the indium sodium oxide InNa₇O₄ [P2/m] was studied in MACE-MPA-0 (machine-learned potential) (remark: doubtful: it relaxed to a cell whose proportions differ from the given one's by over 8%), where its formation energy equals -0.98 eV per atom. the indium aluminum phosphide In₃AlP₄ [P4̄3m] ((001) plane strained biaxially by +2.4%) was studied in WC, where its volume equals 24.4 Å³ per atom. Within revPBE, the hafnium zirconium nitride Hf₃ZrN₄ [Pm3̄m] is found to have a Poisson's ratio (Hill average) of 0.255, a longitudinal speed of sound in a polycrystal of 6.200 km/s, a transverse speed of sound in a polycrystal of 3.557 km/s and an elastic Debye temperature of 515.0 K. InGaS2 [P-6m2] was studied in HSE06@PBE, where its calculated band gap equals 1.81 eV. hexagonal WO₃ [P6/mmm] was studied in SCAN, where its calculated band gap equals 0.90 eV. When WO3 (hexagonal, P6/mmm) is measured, the optical gap is 3.17 eV (nanostructure, hydrothermal nanosheet film grown with 20% ethanol, UV-Vis Tauc plot). Within PET-OMat-S+D3(BJ) (machine-learned potential), PTaBr8 [P2/m] is found to have a bulk modulus of 16 GPa. Within GGA-PBEsol, Al₃P₂As [P3m1] is found to have a static dielectric constant of 10.9. Within GGA-PBEsol, the barium yttrium copper oxide BaYCu₂O₅ [P4/mmm] ((001) plane strained biaxially by -2.25%) is found to have a calculated band gap of 0.00 eV. Ir₃Ag₂Cu intermetallic [P3m1] was studied in PET-OMat-S (machine-learned potential), where its bulk modulus equals 188 GPa. CsPbI₂Br perovskite [P4/mmm] was studied in r²SCAN, where its mean electron effective mass equals 0.19 electron masses. Within GGA-PBE, Pb5CdTe6 [C2/m] (+3% uniaxial strain along [010]) is found to have a volume of 34.6 Å³ per atom. Within Tersoff (force field), SiO₂ [Pna2₁] (uniaxial strain ∥ [001]: -2.25%) is found to have a volume of 15.6 Å³ per atom. As measured, unstrained SiO2 (P3221) has a volume of 12.57 Å³/atom (diffraction). Within PBE+D3(BJ), 1T-PtSe2 [P-3m1] (-3% biaxial strain in the (0001) plane) is found to have a density of states within about 0.2 eV of the Fermi level of 0.236 states/eV per atom, a mean Fermi velocity of 4.330 10⁵ m/s, an energy relative to the unstrained cell of 21.97 meV/atom and a mean in-plane stress, positive in tension of -5.881 GPa. Within PBE0@PBE, KO₃Br [R3m] (uniaxial strain ∥ [11̄00]: +1.6%) is found to have a calculated smallest direct gap of 6.295 eV. the tantalum niobium carbide Ta₂Nb₃C₅ [Immm] (uniaxial strain ∥ [100]: -0.75%) was studied in revPBE, where its density of states within about 0.2 eV of the Fermi level equals 0.342 states/eV per atom, its energy relative to the unstrained cell equals 0.969 meV/atom and its uniaxial stress, positive in tension equals -3.767 GPa. metacinnabar (HgS) (with the lattice vectors of CdS) was studied in HSE, where its calculated smallest direct gap equals 0.445 eV. Experiment gives HgS (F-43m) an optical gap of 0.54 eV (film, absorption edge from transmission and reflection).